Calculated properties

Compound, Space group, Case, Theory, Remark, Result, observed
MgCdZn4O6, "P2/m, monoclinic", under biaxial strain of -1.6% in the (001) plane, mBJ, doubtful, harmonic average of the effective mass of holes over crystal directions 0.872 m_e, -
iron diantimonide, "I4/mcm, tetragonal", -, DFT-PBEsol, -, magnetic moment 0.00 Bohr magnetons per atom, -
Na4IrO4, "I4/m, tetragonal", under uniaxial strain of -1.2% in the [110] direction, DFT-PBE, doubtful, calculated band-gap energy 0.43 eV, -
MgC2, C2/c, -, PET-OMAD-S+D3(BJ) (machine-learned potential), -, lowest optical-branch frequency at the BZ center (negative for an imaginary mode) 90.32 cm^-1, -
MgAl, R-3m, -2% uniaxial strain along [1-100], PET-OMat-S (machine-learned potential), -, lowest optical-branch frequency at the BZ center (negative for an imaginary mode) 141.2 cm^-1, -
YInAlN3, P3m1, -, GW (G₀W₀@PBE), -, calculated smallest direct gap 2.491 eV, -
In2B5P7, "R3m, rhombohedral", -, PET-OMAD-S (machine-learned potential), without LO-TO splitting, highest-frequency Γ mode without LO–TO splitting 790 cm^-1, -
ordered PbHf0.5Zr0.5O3, "Fm-3m, cubic", -, hybrid DFT (HSE06), -, calculated smallest direct gap 3.489 eV, -
Pt2Ni2GeSi3, Pm, +1.5% uniaxial strain along [010], DFT-PBE, -, density of states within about 0.2 eV of the Fermi energy 0.239 states/eV per atom, -
CdI2-type tin(IV) selenide, -, under biaxial strain of +1.2% in the (0001) plane, PET-OMAD-S+D3(BJ) (machine-learned potential), doubtful: it relaxed to a cell whose proportions differ from the given one's by over 8%; without LO-TO splitting, highest-frequency Γ mode without LO–TO splitting 223 cm^-1, -
edgarbaileyite (Hg6Si2O7), -, under uniaxial strain of -1.6% in the [100] direction, PBE+D3(BJ), -, electron band mass 0.69 m_e, -
Cs6OBr4, R-3c, -, MACE-MPA-0+D3(BJ) (machine-learned potential), -, ΔHf -1.83 eV per atom, -
MoCo2B4, "Immm, orthorhombic", under biaxial strain of -1.5% in the (010) plane, vdW-DF-cx, -, mean atomic volume 8.0 Å³/atom, unstrained MoCo2B4 (Immm): volume 8.34 Å³/atom (diffraction)
HfTa2C3, P2/m, -, DFT (r2SCAN), -, density of states within about 0.4 eV of the Fermi energy 0.266 states/eV per atom, -
ordered Hf0.5Ti0.5O2, "P21212, orthorhombic", sheared by +1.5% between the [100] and [010] axes, DFT-PBEsol, -, calculated smallest direct gap 2.718 eV, -
NaBi2, Fd-3m, -, DFT-PBEsol, doubtful, ΔHf -0.14 eV per atom, -
ordered WSe1.75Te0.25, "P3m1, trigonal", "-3.6% equibiaxial strain in (0001), other strain components zero", PBE+D3(BJ), -, lowest optical-branch frequency at the BZ center (negative for an imaginary mode) 21.36 cm^-1, -
ordered In0.5Al0.25Ga0.25Sb0.75As0.25, "Amm2, orthorhombic", -, AM05, -, ΔHf -0.12 eV per atom, -
VPbS2, "P63/mmc, hexagonal", -, DFT (r2SCAN), -, ΔHf -0.88 eV per atom, -
KCoNiIn9, "P-6m2, hexagonal", "+2.4% equibiaxial strain in (10-10), other strain components zero", TPSS, "doubtful: the k-mesh, or the interpolation on it, may be too coarse", density of states within about 0.4 eV of the Fermi energy 0.356 states/eV per atom, -
Zr2TiN3, "P-3m1, trigonal", under biaxial strain of -1.5% in the (0001) plane, DFT-PBE, -, density of states within about 0.2 eV of the Fermi energy 0.338 states/eV per atom, -
aluminum nitride, "P-6m2, hexagonal", -, DFT (LDA), doubtful: it includes the strain energy of another functional's geometry, energy relative to the rock-salt phase 690.0 meV/atom, -
ordered LiTa0.5Nb0.5O3, "R3, rhombohedral", "ordered, space group R3, 100% unlike pairs", DFT-PBE, -, mean atomic volume 10.8 Å³/atom, -
NbWSe2Te2, "P3m1, trigonal", -, PBE+D3(BJ), -, lattice parameter a 3.450 Å; unit-cell parameter c 13.07 Å; crystallographic density Dx 8.498 g/cc; mean NN distance 2.627 Å, -
La2Y3LuO9, "Cm, monoclinic", -, SevenNet-0 (machine-learned potential), -, Voigt–Reuss–Hill shear modulus 46.54 GPa; E_VRH 124.1 GPa; Hill-averaged Poisson ratio 0.333; longitudinal acoustic velocity (polycrystalline average) 5.375 km/s; vt (polycrystal) 2.688 km/s; ΘD (elastic) 365.3 K, -
Ti2InC MAX phase, -, under an applied pressure of 12 GPa, DFT (r2SCAN), -, mean atomic volume 13.9 Å³/atom, -
lanthanum indate, "R-3c, rhombohedral", under uniaxial strain of +1% in the [0001] direction, DFT-PBEsol, -, mean atomic volume 14.0 Å³/atom, "unstrained LaInO3 (Pnma): volume 13.97 Å³/atom (295 K, diffraction)"
LiBiV2O7, C2, -, DFT-PBEsol, -, calculated band-gap energy 2.35 eV, -
AuZn3, Pm-3m, -, AM05, -, mean Fermi velocity ⟨vF⟩ 12.46 10⁵ m/s, -
ordered Ba0.5Sr0.5PbO3, "Pmma, orthorhombic", "ordered, space group Pmma, 67% unlike pairs", mBJ, doubtful, harmonic average of the effective mass of holes over crystal directions 0.767 m_e, -
PbSiCSn, "R3m, rhombohedral", -, r²SCAN+rVV10, -, mean atomic volume 19.9 Å³/atom, -
lanthanum scandate, "P3m1, trigonal", under an applied pressure of 16 GPa, AM05, doubtful, harmonic average of the effective mass of holes over crystal directions 1.093 m_e, -